| Compound | Symmetry | Case | Functional | Remark | Result | experimental value |
|---|---|---|---|---|---|---|
| Cu2Ni2Ru | Imm2, orthorhombic | - | PBEsol | - | density of states within about 0.2 eV of the Fermi level 1.150 states/eV per atom | - |
| AlNi12P3 | P4/mmm, tetragonal | - | r²SCAN+rVV10 | - | density of states within about 0.4 eV of the Fermi level 0.735 states/eV per atom | - |
| CuNbO3 | C2/m | - | RS-DDH | - | calculated smallest direct gap 2.291 eV | smallest direct gap = 2.09 eV (powder, diffuse reflectance) |
| ZrHfSe2Te2 | P-3m1, trigonal | with the lattice vectors of HfTiSe2Te2 | HSE06+D3(BJ) | - | calculated band gap 0.00 eV | - |
| Sn2TaZrSe8 | P2/m, monoclinic | - | r²SCAN+D3(BJ) | - | density of states within about 0.4 eV of the Fermi level 0.229 states/eV per atom | - |
| AuMo4GeC2 | P-6m2, hexagonal | -2.4% [11-20] uniaxial strain, lateral dimensions fixed | MS0 | - | density of states within about 0.2 eV of the Fermi level 0.536 states/eV per atom | - |
| Pt3Ir3Cr2 | Fmmm, orthorhombic | with the lattice vectors of Cr2Co3Ir3 | HISS | - | density of states within about 0.2 eV of the Fermi level 0.405 states/eV per atom; spin polarisation near the Fermi level 39.17 %; largest spin moment on one atom 3.002 μB | - |
| CdHg2SeTe2 | P3m1, trigonal | - | PET-OMat-S (machine-learned potential) | without LO-TO splitting | highest zone-center phonon 148 cm⁻¹ | - |
| SrMoTeO6 | P312 | - | HSE06 | - | calculated smallest direct gap 2.026 eV; hole mass (harmonic mean over directions) 1.503 m_e | - |
| AlPSe | P21/m | - | MACE-MPA-0+D3(BJ) (machine-learned potential) | - | formation energy -0.47 eV per atom | - |
| AuGe4 | P3121, trigonal | with the lattice vectors of IrGe4 | r2SCAN | - | calculated band gap 0.00 eV | - |
| TaAg2LiSe4 | P-42m, tetragonal | - | PBEsol | - | electron effective mass 1.03 electron masses | - |
| Co5Ge3 | Cmmm, orthorhombic | (010) plane strained biaxially by +2.4% | PBEsol | doubtful | energy relative to the unstrained cell 13.46 meV/atom | - |
| Ga2BPAs2 | Imm2 | +3% biaxial strain in the (001) plane | r2SCAN | - | hole mass (harmonic mean over directions) 0.178 m_e; energy relative to the unstrained cell 17.02 meV/atom; mean in-plane stress, positive in tension 4.687 GPa | - |
| Sc3CuSiSe7 | P63 | - | HSE06 | - | calculated smallest direct gap 2.158 eV | - |
| WN | P63mc | +1.6% biaxial strain in the (0001) plane | PBEsol | doubtful | energy relative to the unstrained cell 8.515 meV/atom | - |
| VBaS3 | Pm-3m, cubic | at a pressure of 4 GPa | mBEEF | doubtful | volume 20.7 Å³ per atom | VBaS3 (P63/mmc) at ambient pressure: volume = 22.06 Å³/atom (diffraction) |
| Cr5CuSe8 | F-43m, cubic | (001) plane strained biaxially by +1.2% | PBEsol+DMFT | - | largest lasting moment of a d shell in the paramagnet 3.917 μB; largest instantaneous moment of a d shell 4.068 μB | - |
| Pd9MoTa2 | P4/mmm, tetragonal | - | PBEsol | - | density of states within about 0.4 eV of the Fermi level 0.883 states/eV per atom; spin polarisation near the Fermi level 28.97 %; largest spin moment on one atom 2.194 μB | - |
| NbTaRb2O6 | Imm2, orthorhombic | [010]–[100] shear strain: +3.38% | r2SCAN | - | energy relative to the unstrained cell 5.154 meV/atom; shear stress 3.598 GPa | - |
| KBrCl6 | C2/m, monoclinic | [100]–[010] shear strain: +3% | optB86b-vdW | - | calculated smallest direct gap 1.970 eV | - |
| Ga5Te6 | C2/m, monoclinic | - | PBEsol | - | density 6.627 g/cm³; mean distance to the nearest neighbour 2.800 Å; lattice constant a 6.994 Å; lattice constant b 12.10 Å; lattice constant c 7.017 Å; β of the conventional cell 109.8 ° | - |
| ZnNi2IrSc4 | R-3m, rhombohedral | - | BEEF-vdW | doubtful: it includes the strain energy of another functional's geometry | formation energy -0.62 eV per atom | - |
| CdHgZn2S4 | Pm | - | HSE06 | - | electron effective mass 0.16 electron masses | - |